Calculated properties

monoclinic RbNa<sub>2</sub>Sc<sub>3</sub>Se<sub>6</sub> (Cm) was studied in r²SCAN, where its E<sub>f</sub> equals -1.80 eV atom⁻¹.

Within PBEsol, Rh2CuAl (P4mm) is found to have a volume per atom of 12.9 Å3/atom.

trigonal CrCoSe<sub>2</sub> (P-31m) was studied in PBEsol (remark: doubtful), where its lowest optical-branch frequency at the BZ center (negative for an imaginary mode) equals 53.18 cm^-1.

rhombohedral HgZn<sub>4</sub>Se<sub>2</sub>Te<sub>3</sub> (R3m) (-2.4% [11-20] uniaxial strain) was studied in PET-OMat-S+D3(BJ) (machine-learned potential), where its volume per atom equals 27.0 Å3/atom.

Within PBEsol, orthorhombic Ga<sub>3</sub>AlP<sub>2</sub>As<sub>2</sub> (Amm2) is found to have an E<sub>f</sub> of -0.39 eV atom⁻¹.

Within HSE06, orthorhombic BaCaIrAgN (Imma) (biaxial ε<sub>∥</sub> = +1%, (001) plane) is found to have a calculated energy band gap of 0.00 eV.

cubic Be<sub>3</sub>ZnSe<sub>4</sub> (P-43m) (at 10 GPa) was studied in MACE-MPA-0 (machine-learned potential), where its volume per atom equals 17.2 Å3/atom.

Sr2Au (Pnnm) was studied in PBEsol, where its E<sub>f</sub> equals -0.51 eV atom⁻¹.

Within optB88-vdW, RhGe2 (I4/mcm) is found to have an E<sub>f</sub> of -0.19 eV atom⁻¹.

Within SG4, rhombohedral BaAuH<sub>3</sub> (R3m) is found to have a lowest optical-branch frequency at the BZ center (negative for an imaginary mode) of 60.41 cm^-1, an average high-frequency dielectric constant of 6.940, an orientationally averaged refractive index in the long-wavelength limit of 2.634 and a signed birefringence (n<sub>ε</sub> − n<sub>ω</sub>) of -0.227.

Cd3SSe2 (Cc) was studied in MACE-MPA-0 (machine-learned potential), where its E<sub>f</sub> equals -0.64 eV atom⁻¹.

Within HSE06, trigonal Ta<sub>5</sub>Mo (P-3m1) is found to have a K<sub>0</sub> of 214 GPa.

Within TPSSh, FeSi-type RuSi is found to have a calculated lowest direct bandgap of 0.766 eV. As measured, it has a band gap of 0.26 eV (electrical transport).

Within MACE-MPA-0 (machine-learned potential), monoclinic Cd<sub>4</sub>Al<sub>2</sub>PNO<sub>4</sub> (Cm) is found to have a shear sound speed (polycrystalline) of 2.288 km/s and a θ<sub>D</sub>^el of 306.9 K.

Within optB86b-vdW, YPd2Al (P63/mmc) is found to have a volume per atom of 18.6 Å3/atom.

Within Stillinger-Weber (force field), orthorhombic CdZn<sub>2</sub>Se<sub>3</sub> (Imm2) (at 1 GPa) is found to have a volume per atom of 23.9 Å3/atom.

CsMg4PAs2 (P4/mmm) (+2% biaxial strain in the (100) plane) was studied in HSE06 (remark: without LO-TO splitting), where its highest optical phonon frequency at Γ equals 319 cm^-1.

Within PBEsol, Hf2Zr4Ni3Ru3 (I4/mmm) (remark: doubtful: the cell and its end members may not have kept one structure) is found to have a mixing energy relative to HfZr<sub>2</sub>Ru<sub>3</sub> and HfZr<sub>2</sub>Ni<sub>3</sub> in the P4/mmm structure of 44.01 meV per atom.

Within HSE06, trigonal RbCaSbI<sub>6</sub> (P312) is found to have a volume per atom of 49.8 Å3/atom.

orthorhombic TaMoN<sub>2</sub> (Pmma) was studied in PBEsol, where its room-temperature resistivity equals 24.5 μΩ-cm.

trigonal RbFeO<sub>6</sub>Cl (P312) was studied in LDA+U, where its magnetic moment per atom equals 0.22 μ_B/atom.

rhombohedral MgIn<sub>2</sub>Se<sub>4</sub> (R-3m) was studied in LDA (remark: without LO-TO splitting), where its highest optical phonon frequency at Γ equals 271 cm^-1.

Within SevenNet-l3i5 (machine-learned potential), tetragonal FeCuN (P4/nmm) (at 8 GPa) (remark: without LO-TO splitting) is found to have a highest optical phonon frequency at Γ of 666 cm^-1.

monoclinic BeCdHgSe<sub>3</sub> (Cm) was studied in PBEsol+D3, where its calculated energy band gap equals 0.46 eV.